Crystal; Space group; System; experimental value; Theory; Mean atomic volume [Å³ per atom]
Ba2ZrNbO6; P4/mmm; +1% uniaxial strain along [100]; -; PBE; 14.6
AlScO₃; R3m; uniaxially strained by -1% along [112̄0]; unstrained AlScO3 (Pnma): volume 9.30 Å³/atom (293 K, diffraction); PET-MAD-S 1.6 (machine-learned potential); 10.3
Ti; Im-3m; -; volume 17.68 Å³/atom (298 K, diffraction); LDA; 15.8
2H-WSSe; -; +2% isotropic strain within the (0001) plane; -; rev-vdW-DF2; 19.8
TiNbN2; P4/mmm; -; -; LDA; 9.8
Ti2ZrMoC4; C2/m; -1.5% biaxial strain in the (001) plane; -; LDA; 10.2
Y2GeSiO7; Cm; -1.5% uniaxial strain along [001]; -; MACE-MPA-0 (machine-learned potential); 13.9
In2Ga2PSb3; Amm2; +1.6% biaxial strain in the (001) plane; -; PBE+D3; 30.2
SnSrLi₂S₄; I4̄2m; pressurized to 2 GPa; SnSrLi2S4 (I-42m) at ambient pressure: volume 21.94 Å³/atom (296 K, diffraction); PET-OMat-S (machine-learned potential); 21.6
ilmenite NaSbO3; R-3; +0.5% biaxial strain in the (0001) plane; unstrained NaSbO3 (R-3): volume 12.92 Å³/atom (diffraction); PBEsol; 13.3
CuCe₂S₄; I4/mmm; -; -; PBEsol; 20.1
Pb₂ScSbO₆; P4/mmm; -; -; CHGNet 0.3.0 (machine-learned potential); 13.8